{"formula": "IrNi₂", "sg": "#139", "xc": "r²SCAN+rVV10", "density of electronic states g(E) within roughly 0.2 eV on either side of the Fermi level [states/eV per atom]": 1.601, "average electron speed at the Fermi level [10⁵ m/s]": 3.164}
{"formula": "Ca₃InO", "sg": "#221", "xc": "DFT (LDA)", "remark": "doubtful: it includes the strain energy of another functional's geometry", "formation enthalpy [eV per atom]": -1.57}
{"formula": "Ga2Al2NP3", "sg": "R3m", "case": "(11-20) surface, 7.3 Å film", "xc": "HISS", "remark": "doubtful: it includes the strain energy of another functional's geometry", "surface energy [J m-2]": 0.61}
{"formula": "BaMgPF", "sg": "P4/nmm", "case": "neutral P vacancy, 64-atom cell", "xc": "MS0", "remark": "doubtful: the moment doesn't fit the electron count, so bands are partly filled on this k-mesh", "net magnetic moment of the simulation cell (spin only) [μ_B]": 0.749, "highest spin moment of any atom [μ_B]": 0.013}
{"formula": "(101̄1) Au₃Ag₃Ga surface", "sg": "#176", "case": "7.6 Å thick", "xc": "DFT (r2SCAN)", "remark": "doubtful: it includes the strain energy of another functional's geometry", "surface energy [J m-2]": 1.07}
{"formula": "Ag₉Ge₂O₈I", "sg": "#12", "case": "N_O defect (site 3 of 3), 1 in every 16 substituted", "xc": "r²SCAN+D3(BJ)-ATM+SOC", "density of electronic states g(E) within roughly 0.4 eV on either side of the Fermi level [states/eV per atom]": 0.294}
{"formula": "Pd₂As", "sg": "#9", "case": "V_Pd× defect (next to 4 As and 8 Pd), 36-atom cell, As-rich growth conditions", "xc": "PET-OMAD-S (machine-learned potential)", "E_form [eV]": 0.41}
{"formula": "Sc₂MnTeO₈", "sg": "#65", "case": "Mn_Sc× defect, calculated in a cell of 24 atoms", "xc": "DFT (r2SCAN)", "average outward breathing displacement of the defect's nearest neighbours [Å]": -0.083, "greatest distance moved by any host atom [Å]": 0.130}
{"formula": "YSc2ZrSb2", "sg": "I4mm", "xc": "DFT (r2SCAN)", "density of electronic states g(E) within roughly 0.4 eV on either side of the Fermi level [states/eV per atom]": 0.938}
{"formula": "(0 1 0) Pb₅CdSe₆ surface", "sg": "#12", "case": "19.1 Å thick", "xc": "MACE-MPA-0 (machine-learned potential)", "surface energy [J m-2]": 0.27}
{"formula": "Ti₈C₂N", "sg": "#12", "xc": "DFT (r2SCAN)", "a-axis length [Å]": 9.508, "length of lattice vector b [Å]": 7.090, "c-axis lattice parameter [Å]": 4.542, "mass per unit volume [g/cm³]": 4.567, "⟨d_NN⟩ [Å]": 2.064, "conventional unit-cell parameter β [°]": 90.71}
{"formula": "(101̄0) Zr₂Ge surface", "sg": "#189", "case": "19.2 Å thick", "xc": "DFT (r2SCAN)", "WF [eV]": 3.64}
{"formula": "Hf2Ni2Ga", "case": "(101) film, about 12 Å thick (on the ordered crystal's own axes), with Fe for the outermost Ni", "xc": "HSEsol", "density of electronic states g(E) within roughly 0.2 eV on either side of the Fermi level [states/eV per atom]": 0.470, "spin polarisation in the vicinity of the Fermi level [%]": 1.12, "highest spin moment of any atom [μ_B]": 2.810}
{"formula": "MgCr3VS8", "sg": "R3m", "case": "Ti substituting for Cr, 1 in 6", "xc": "DFT (PBEsol)", "energy of substitution [eV]": -2.02}
{"formula": "SnAt2", "sg": "P63mc", "case": "sheet, 3 layers", "xc": "DFT (LDA)", "electron affinity (EA) [eV]": 4.38}
{"formula": "anticotunnite Mg₂Si", "case": "Sn_Mg defect (12-fold site), 1 in every 16 substituted", "xc": "r²SCAN+SOC", "density of electronic states g(E) within roughly 0.4 eV on either side of the Fermi level [states/eV per atom]": 0.197}
{"formula": "Mg2SiO4", "sg": "P-3m1", "case": "Nb substituting for Si, 1 in 6", "xc": "LAK", "net magnetic moment of the simulation cell (spin only) [μ_B]": 1, "highest spin moment of any atom [μ_B]": 0.854}
{"formula": "ZrTe₅", "sg": "#63", "xc": "r²SCAN+rVV10", "a-axis length [Å]": 4.025, "length of lattice vector b [Å]": 14.79, "c-axis lattice parameter [Å]": 13.67, "experiment": "a = 3.987, b = 14.53, c = 13.724 Å (on the paper's own axes)"}
{"formula": "MnGeTe₃", "sg": "#148", "xc": "DFT (LDA)", "remark": "doubtful: it includes the strain energy of another functional's geometry", "formation enthalpy [eV per atom]": 0.07}
{"formula": "(1 0 0) Ta₆Nb surface", "sg": "#12", "case": "5.1 Å thick", "xc": "DFT (r2SCAN)", "⟨d_NN⟩ [Å]": 2.715, "film thickness t from the outermost nuclear positions [Å]": 3.904, "shortest interatomic distance [Å]": 2.687}
{"formula": "Ti₆WAl₅", "sg": "#65", "xc": "SevenNet-0 (machine-learned potential)", "frequency of the lowest Γ-point optical mode (negative values denote imaginary frequencies) [1/cm]": 71.78}
{"formula": "In5Cl3I2", "sg": "C2/m", "case": "(100) surface, 19.0 Å film", "xc": "hybrid DFT (HSE06)", "electron affinity (EA) [eV]": 3.21}
{"formula": "Ca₃Ag₃Ga", "sg": "#2", "case": "Cd_Ga defect, 1 in every 4 substituted", "xc": "DFT (LDA)", "remark": "doubtful: it includes the strain energy of another functional's geometry", "energy of substitution [eV]": 0.32}
{"formula": "CaLaAl₂Si₂", "sg": "#164", "case": "Caᵢ× defect, 24-atom supercell, elemental reference states", "xc": "GAM", "remark": "doubtful: it relaxed to a cell whose proportions differ from the given one's by over 8%", "E_form [eV]": 2.58}